DFT results

PBEsol predicts that hexagonal NiSb (uniaxial strain ∥ [0001]: -1%) has a D(E) averaged from about 0.2 eV below to about 0.2 eV above E$_{F}$ of 0.518 states/eV per atom, a Fermi velocity averaged over the Fermi surface of 6.005 10⁵ m/s, an elastic strain energy of 0.850 meV/atom and a uniaxial stress (tension positive) of -1.420 GPa. PBEsol gives Na3As-type Rb$_{3}$Sb (remark: without LO-TO splitting) a highest optical phonon frequency at Γ of 93 cm⁻¹. MACE-MPA-0 (machine-learned potential) predicts that Ni$_{4}$N [Pm-3m] ((110) plane strained biaxially by +1%) has an elastic strain energy of 1.885 meV/atom and an average in-plane normal stress (+ tensile, − compressive) of 2.978 GPa. PBEsol+D3 gives InGaPSb [Pm] an energy per atom referenced to the Pmm2 atomic arrangement of 8.879 meV/atom. LAK predicts that K$_{2}$CuMnF$_{6}$ [Fm-3m] has a calculated band-gap energy of 0.00 eV. HSE06@PBE gives β-BiI (ε$_{biax}$ = +1% in the (100) plane, all other strains zero) a calculated band-gap energy of 1.04 eV. Measurements on BiI (C2/m) find a band gap of 0.14 eV (ARPES on cleaved). PBEsol predicts that TlLiNiF4 [I4mm] has a mass density of 5.409 g/cc, an average nearest-neighbor distance ⟨d$_{NN}$⟩ of 2.051 Å, a lattice parameter a of 3.944 Å, a cell length c of 13.66 Å and a ⟨d$_{NN}$⟩ (Li site, 9-fold coordination) of 2.562 Å. PBEsol predicts that In$_{2}$PO$_{5}$ [P-1] ((001) plane strained biaxially by -0.5%) has an electron band mass of 0.61 m_0. PBE predicts that PtNi$_{3}$Ge$_{2}$Si$_{2}$ [Pm] (+1% uniaxial deformation along [010], cell otherwise fixed) has a D(E) averaged from about 0.4 eV below to about 0.4 eV above E$_{F}$ of 0.307 states/eV per atom. SevenNet-0 (machine-learned potential) predicts that Ru$_{2}$CoAgAl$_{4}$ [R-3m] has a G$_{VRH}$ of 48.76 GPa, a Young's modulus (Voigt–Reuss–Hill average) of 133.2 GPa, an elastic constant C$_{11}$ of 243.1 GPa, an elastic constant C$_{12}$ of 145.1 GPa, an elastic constant C$_{13}$ of 124.7 GPa and an elastic constant C$_{33}$ of 219.0 GPa. PBEsol predicts that Na$_{3}$PS$_{4}$ [I-43m] (+4.5% uniaxial deformation along [111], cell otherwise fixed) (remark: without LO-TO splitting) has a highest optical phonon frequency at Γ of 514 cm⁻¹. When unstrained Na3PS4 (P-421c) is measured, the highest zone-centre phonon is 570 cm⁻¹ (powder, 100 K, Raman). PBEsol gives MnCoNi$_{6}$ [Pmm2] (uniaxial strain ∥ [010]: -1%) a maximum distance from Ni to its first-shell neighbors of 2.524 Å and a mean transverse strain ε$_{trans}$ of 0.290 %.